Calculated properties

When a neutral F_i center in rutile NiF2 (space group P4_2/mnm, #136) (24-atom host supercell, Ni-rich regime) is calculated with r²SCAN+rVV10 (remark: doubtful: it includes the strain energy of another functional's geometry), the formation energy is 4.35 eV.
When 2H-SiC (space group P6_3mc, #186) is calculated with DFT (PBEsol), the calculated band gap is 2.15 eV. Experiment gives it a band gap of 3.2 eV (2H).
When a freestanding sheet of rhombohedral WS2 (1L) is calculated with vdW-DF, the ionization potential is 5.79 eV. In experiments on WS2 (R3m), the ionisation energy is 5.74 eV (film, 1 layer).
When the (001) W2Mo5 surface (space group C2/m, #12) (film thickness 15.5 Å) is calculated with DFT (PBE), the density of states within about 0.2 eV of the Fermi level is 0.735 states/eV per atom.
When cubic SiAs2 is calculated with r2SCAN meta-GGA, the density of states within about 0.4 eV of the Fermi level is 0.151 states/eV per atom.
We ran r2SCAN meta-GGA on CdAl2SO3 (space group R-3m) and found that its lattice constant a is 6.259 Å and its lattice constant c is 15.29 Å.
When a neutral V_Al center (site 2 of 5) in Al5P2As3 (space group Cm, #8) (vs. pure elements, 30 atoms/cell) is calculated with DFT (PBE) (remark: doubtful: it includes the strain energy of another functional's geometry), the formation energy is 4.18 eV.
We ran PBE+D4 on the (0001) GaAlO3 surface (space group R-3, #148) (film thickness 13.4 Å) and found that its electron affinity is 3.21 eV.
When the (11-20) AlB2 surface (space group P6/mmm, #191) (film thickness 6.0 Å) is calculated with DFT-LDA (remark: doubtful: it includes the strain energy of another functional's geometry), the surface energy is 2.53 J/m².
When a freestanding sheet of MoSeS (space group C2/m, #12) (1L) is calculated with HSE06@PBE, the calculated smallest direct gap is 2.194 eV.
When a P_Se center (site 3 of 4) in Hf3ZrSe8 (space group P-3m1, #164) (substitution level 1/24) is calculated with PBE+D3(BJ), the substitution energy is 1.82 eV.
When CsRbPdBr6 (space group F-43m, #216) is calculated with PET-OMAD-S+D3(BJ) (machine-learned potential), the formation energy is -1.28 eV per atom.
We ran PBE+D3(BJ) on a Se_Br center in CuBrI (space group P-4m2, #115) (substitution level 1/8) and found that its density of states within about 0.4 eV of the Fermi level is 0.951 states/eV per atom.
When the (001) B20 AuBe surface (film thickness 4.7 Å) is calculated with DFT-LDA, the calculated band gap is 0.00 eV. Measurements on bulk AuBe (P213) find a band gap of 0 eV (a metal, no gap).
We ran DFT (PBEsol) on the (110) surface of NiW (space group P4/mmm) (9.4 Å film) and found that its surface energy is 3.11 J/m².
When the (11-20) Al2GaP2As surface (space group P3m1, #156) (film thickness 3.9 Å) is calculated with PBE0@PBE, the calculated smallest direct gap is 3.562 eV.